{"formula": "NiV5Nb6", "sg": "Immm", "xc": "DFT-PBEsol", "remark": "without LO-TO splitting", "ω_max(Γ) [1/cm]": 270}
{"formula": "GaCu2Mn", "sg": "F-43m", "xc": "DFT-PBEsol", "remark": "without LO-TO splitting", "ω_max(Γ) [1/cm]": 247}
{"formula": "SiSn", "sg": "P63mc", "xc": "WC", "remark": "without LO-TO splitting", "ω_max(Γ) [1/cm]": 347}
{"formula": "Ni3Mn3Y5Mg", "sg": "Imm2", "xc": "MACE-MPA-0 (machine-learned potential)", "remark": "without LO-TO splitting", "ω_max(Γ) [1/cm]": 180}
{"formula": "InMg6Ba2", "sg": "P-3m1", "xc": "DFT-PBEsol", "remark": "without LO-TO splitting", "ω_max(Γ) [1/cm]": 239}
{"formula": "LiCs2NF6", "sg": "Fm-3m", "xc": "DFT-PBEsol", "remark": "without LO-TO splitting", "ω_max(Γ) [1/cm]": 453}
{"formula": "Zn2Ru2LaC", "sg": "P4/mmm", "xc": "DFT-PBEsol", "remark": "without LO-TO splitting", "ω_max(Γ) [1/cm]": 493}
{"formula": "Ir6CrZr", "sg": "P4/mmm", "xc": "DFT-PBEsol", "remark": "without LO-TO splitting", "ω_max(Γ) [1/cm]": 238}
{"formula": "SnPd2SbBi2", "sg": "Cm", "xc": "PET-MAD-S 1.6 (machine-learned potential)", "remark": "doubtful: it relaxed to a cell whose proportions differ from the given one's by over 8%; without LO-TO splitting", "ω_max(Γ) [1/cm]": 168}
{"formula": "Mn2CuSe4", "sg": "C2/m", "xc": "MACE-MPA-0 (machine-learned potential)", "remark": "without LO-TO splitting", "ω_max(Γ) [1/cm]": 211}
{"formula": "SnZrSi4CGe5", "sg": "R3", "xc": "MACE-MPA-0 (machine-learned potential)", "remark": "doubtful: it relaxed to a cell whose proportions differ from the given one's by over 8%; without LO-TO splitting", "ω_max(Γ) [1/cm]": 685}
{"formula": "Ti2OF5", "sg": "Imm2", "xc": "SevenNet-l3i5 (machine-learned potential)", "remark": "without LO-TO splitting", "ω_max(Γ) [1/cm]": 604}
{"formula": "C4H4N8O2", "sg": "P21/c", "case": "at p = 1.5 GPa", "xc": "HSE06+D3(BJ)", "remark": "without LO-TO splitting", "ω_max(Γ) [1/cm]": 3424}
{"formula": "InNa2BO4", "sg": "I-4", "xc": "PBEsol+D3", "remark": "without LO-TO splitting", "ω_max(Γ) [1/cm]": 871}
{"formula": "L10 NiFe", "sg": "P4/mmm", "case": "at p = 8 GPa", "xc": "DFT (r2SCAN)", "remark": "without LO-TO splitting", "ω_max(Γ) [1/cm]": 330}
{"formula": "Pd8CeLa3Cd4", "sg": "R-3m", "xc": "PET-OMat-S (machine-learned potential)", "remark": "without LO-TO splitting", "ω_max(Γ) [1/cm]": 173}
{"formula": "MgMnCuPt", "sg": "F-43m", "xc": "DFT-PBEsol", "remark": "not the ground state; without LO-TO splitting", "ω_max(Γ) [1/cm]": 305}
{"formula": "C3Br3N3", "sg": "C2/c", "xc": "HSE06+D3(BJ)", "remark": "without LO-TO splitting", "ω_max(Γ) [1/cm]": 1533, "experiment": "C3Br3N3 (Pmmn): highest zone-centre phonon = 2190 cm⁻¹ (polycrystal, 78 K, Raman)"}
{"formula": "HgMgBa2As4", "sg": "I-4m2", "xc": "PET-MAD-S 1.6 (machine-learned potential)", "remark": "without LO-TO splitting", "ω_max(Γ) [1/cm]": 263}
{"formula": "BiBa2KO5", "sg": "Immm", "xc": "DFT-PBEsol", "remark": "without LO-TO splitting", "ω_max(Γ) [1/cm]": 545}
{"formula": "CuIrO4", "sg": "I41md", "xc": "DFT-PBEsol", "remark": "without LO-TO splitting", "ω_max(Γ) [1/cm]": 767}
{"formula": "Ba3Sr2ZnO6", "sg": "C2", "xc": "MACE-MPA-0+D3(BJ) (machine-learned potential)", "remark": "without LO-TO splitting", "ω_max(Γ) [1/cm]": 418}
{"formula": "HgZn4S2Te3", "sg": "Cm", "xc": "MACE-MPA-0 (machine-learned potential)", "remark": "without LO-TO splitting", "ω_max(Γ) [1/cm]": 276}
{"formula": "Sc2Ag2Te3Se", "sg": "Pc", "xc": "PET-OMAD-S (machine-learned potential)", "remark": "without LO-TO splitting", "ω_max(Γ) [1/cm]": 276}
{"formula": "SrRu2SiP", "sg": "I4mm", "xc": "PET-OMat-S (machine-learned potential)", "remark": "without LO-TO splitting", "ω_max(Γ) [1/cm]": 378}
{"formula": "NbTaPb2O7", "sg": "Amm2", "xc": "SevenNet-l3i5 (machine-learned potential)", "remark": "without LO-TO splitting", "ω_max(Γ) [1/cm]": 797}
{"formula": "SrZrN2", "sg": "R-3m", "xc": "DFT (r2SCAN)", "remark": "without LO-TO splitting", "ω_max(Γ) [1/cm]": 598}
{"formula": "PtTi5", "sg": "C2/m", "xc": "DFT-PBEsol", "remark": "without LO-TO splitting", "ω_max(Γ) [1/cm]": 286}
{"formula": "Ti2NbSi2C5", "sg": "P3m1", "xc": "MACE-MPA-0 (machine-learned potential)", "remark": "without LO-TO splitting", "ω_max(Γ) [1/cm]": 634}
{"formula": "CoPtPdCu", "sg": "F-43m", "xc": "EAM (force field)", "remark": "without LO-TO splitting", "ω_max(Γ) [1/cm]": 227}
{"formula": "BiInNi2", "sg": "P4mm", "xc": "DFT-PBEsol", "remark": "without LO-TO splitting", "ω_max(Γ) [1/cm]": 212}
{"formula": "AuMn3Ti2", "sg": "P63/mmc", "xc": "DFT (r2SCAN)", "remark": "without LO-TO splitting", "ω_max(Γ) [1/cm]": 350}